Computed values

1. β-cristobalite SiO2 (I-42d): PET-OMAD-S (machine-learned potential) average κL at 300 K 10.54 W m⁻¹ K⁻¹, κph(300 K) perpendicular to the c axis 10.93 W m⁻¹ K⁻¹, lattice thermal conductivity parallel to c (300 K) 9.757 W m⁻¹ K⁻¹, mean phonon thermal conductivity κph at 300 K, excluding phonon-isotope scattering 10.56 W m⁻¹ K⁻¹; vs lab value: SiO2 (amorphous, fused quartz): thermal conductivity 1.38 W/(m K) (300 K); SiO2 (quartz, P3121): thermal conductivity 7.44 W/(m K) (single crystal, in the basal plane, 255.4 K), thermal conductivity 11.1 W/(m K) (single crystal, along c, 311 K, high vacuum apparatus)
2. PtBiSe (P213): rSCAN cell volume per atom 23.0 Å3/atom
3. tetragonal PtZn (P4/mmm), in the unit cell of NiZn: GGA-PBEsol ab-plane ρ × λ 11.62 10⁻¹⁶ Ω m², c-axis resistivity–mean free path product 6.557 10⁻¹⁶ Ω m²
4. cubic TiN (Fm-3m), in the unit cell of HfN: GGA-PBE near-Fermi-level density of states (DOS, window half-width ≈ 0.2 eV) 0.579 states/eV per atom, mean Fermi velocity ⟨vF⟩ 5.521 10⁵ m/s, modulus of rigidity (Hill average) 93.75 GPa, Young's modulus E in the Hill approximation 216.2 GPa, C11 182.2 GPa, C12 64.75 GPa; vs lab value: unstrained TiN (Fm-3m): shear modulus 173 GPa (Brillouin scattering), Young's modulus 440 GPa; unstrained TiN (cubic, Fm-3m): C11 625 GPa, C12 165 GPa
5. monoclinic GaAl2PSb2 (Cm): GGA-PBEsol (remark: without LO-TO splitting) highest Γ-point phonon frequency 405 cm⁻¹
6. tetragonal TaNbC2 (P4/mmm): r²SCAN C13 113.2 GPa, C33 762.5 GPa, C44 197.8 GPa, ν (Hill average) 0.204, longitudinal sound velocity vl (polycrystalline) 7.627 km/s, polycrystalline shear wave velocity 4.652 km/s
7. wurtzite ZnO (P6_3mc), (0001) in-plane biaxial strain of -0.5%: HSE06@PBE theoretical smallest valence-to-conduction band gap at the same k-point 2.577 eV; vs lab value: unstrained ZnO (P63mc): band gap 3.2 eV (300 K)
8. A15 V3Au: LAK near-Fermi-level density of states (DOS, window half-width ≈ 0.2 eV) 1.431 states/eV per atom
9. half-Heusler YPtSb: DFT-LDA cell volume per atom 22.6 Å3/atom; vs lab value: volume 23.05 Å³/atom (diffraction)
10. antiperovskite Sc3InC (Pm-3m): DFT-LDA cell volume per atom 17.7 Å3/atom
11. tetragonal GaAlSb2 (P-4m2): GGA-PBEsol C33 80.73 GPa, C44 37.87 GPa, ν (Hill average) 0.262, empirical-model Hv 4.529 GPa, longitudinal sound velocity vl (polycrystalline) 4.367 km/s, polycrystalline shear wave velocity 2.480 km/s; vs lab value: Al0.5Ga0.5Sb (alloy, F-43m): Knoop hardness 335 kgf/mm² (polycrystal)
12. TiRhAl2 (P4/mmm): PW91 formation energy from the elements -0.64 eV/atom
13. AlB2-type ScB2 (P6/mmm): PET-OMAD-S (machine-learned potential) C44 169.7 GPa, highest phonon frequency at q = 0 for the cell used in the calculation 766.4 cm⁻¹, ν (Hill average) 0.120, longitudinal sound velocity vl (polycrystalline) 10.58 km/s, polycrystalline shear wave velocity 6.951 km/s, ΘD (elastic) 1058 K; vs lab value: Debye temperature 1020 K (AlB2 type)
14. trigonal AlBP2 (P3m1), uniaxial strain ∥ [1-100]: +1.5%: GGA-PBEsol modulus of rigidity (Hill average) 70.71 GPa, Young's modulus E in the Hill approximation 173.1 GPa, strain energy per atom 1.978 meV atom⁻¹, σ (uniaxial, tension positive) 2.682 GPa, ν (Hill average) 0.224
15. zinc-blende InP: GFN1-xTB (tight binding) cell volume per atom 26.7 Å3/atom; vs lab value: volume 25.03 Å³/atom (diffraction)
16. tetragonal TiSb2 (I4/mcm), (001) in-plane biaxial strain of +0.5%: GGA-PBEsol unit-cell edge length a 6.668 angstrom, lattice parameter c 5.690 angstrom, density 7.650 g/cc, mean NN distance 2.871 angstrom, minimum first-shell distance around Sb 2.883 angstrom, distance from Sb to its farthest first-shell neighbor 2.902 angstrom; vs lab value: unstrained TiSb2 (CuAl2 type (C16), I4/mcm): a = 6.65, c = 5.8 Å